Computed values

## CuHfP2 (P4/nmm), (101) surface, 9.9 Å film
r2SCAN+SOC results
work function: 5.05 eV

## IrSi (iridium monosilicide) (No. 14), (010) slab, 11.4 Å slab
DFT (PBEsol) results
work function: 4.78 eV
experimental value: IrSi (Pnma): work function = 5.08 eV (photoemission in UHV)

## B1 In2 P3(100) (No. 119), 5.6 Å slab
DFT (PBEsol) results
remark: doubtful
work function: 4.94 eV

## LaYBC2 (I4mm), (100) surface, 5.6 Å film
BEEF-vdW results
remark: doubtful: the cell's symmetry or starting geometry may have kept it from a lower structure
work function: 3.86 eV

## MnAl (manganese aluminum) (No. 221), (110) slab, 6.2 Å slab
HSE12s results
work function: 4.35 eV

## Ni7 Zn3(100) (No. 12), 12.4 Å slab
DFT (PBEsol) results
work function: 4.62 eV

## Cu2 La1 Si2 Y1(112̄0) (No. 164), 8.3 Å slab
AM05 results
remark: doubtful: the cells may differ in a second way, such as a distortion that only some of them made, so their differences needn't come from the stated change
work function: 3.19 eV

## Ti4Ru5Al (P4/mmm), (101) surface, 8.9 Å film
vdW-DF3-opt1 results
work function: 3.86 eV

## Ga1 Pd2 Sr2(100) (No. 15), 9.8 Å slab
WC results
work function: 1.59 eV

## Sc2W2C3 (C2/m), (110) surface, 9.1 Å film
WC results
work function: 2.90 eV

## N1 Nb1 Ta1(010) (No. 11), 9.3 Å slab
r2SCAN meta-GGA results
work function: 3.61 eV

## Mo1 S4 V1, chlorine-for-sulfur substitution (next to 2 Mo and 1 V) in a sheet, 1 out of 24
r2SCAN meta-GGA results
remark: doubtful
work function: 5.96 eV

## In6 Mg1 Sn2(0001) (No. 164), 9.9 Å slab
DFT-LDA results
work function: 3.86 eV

## WRu2Al (Fm-3m), (110) surface, 10.7 Å film
BLYP results
work function: 4.15 eV

## Al1 Cu3(101̄0) (No. 194), 8.9 Å slab
r2SCAN+D3(BJ)-ATM results
work function: 4.56 eV

## Ga1 Rh3, (111)-oriented film, approximately 13 Å thick, with In on the outermost Ga sites
rev-vdW-DF2 results
work function: 5.02 eV

## Ni1 P1 S1(110) (No. 14), 7.7 Å slab
r2SCAN meta-GGA results
work function: 5.20 eV

## Cu4 Pd5(101) (No. 139), 6.7 Å slab
r2SCAN+SOC results
work function: 4.89 eV

## Nb2Ru6B (Fm-3m), (111) surface, 13.6 Å film
r2SCAN+D3(BJ)-ATM results
work function: 4.99 eV

## C4 Ru1 Sr3(010) (No. 12), 9.4 Å slab
r2SCAN+SOC results
work function: 3.39 eV

## Pd5 Pt4 Zn4, (110)-oriented film, thickness: approx. 14 Å, indexing: ordered cell, substitution: Au for outermost Pt
DFT (PBEsol) results
work function: 4.85 eV

## Rh2Ge (Pnma), (100) surface, 5.4 Å film
r2SCAN+SOC results
work function: 4.78 eV

## Ru1 Si1 Y1(010) (No. 62), 4.3 Å slab
DFT (PBEsol) results
work function: 3.35 eV

## Bi1 P1 Ti2(112̄0) (No. 194), 5.4 Å slab
HSE06 hybrid DFT results
work function: 4.36 eV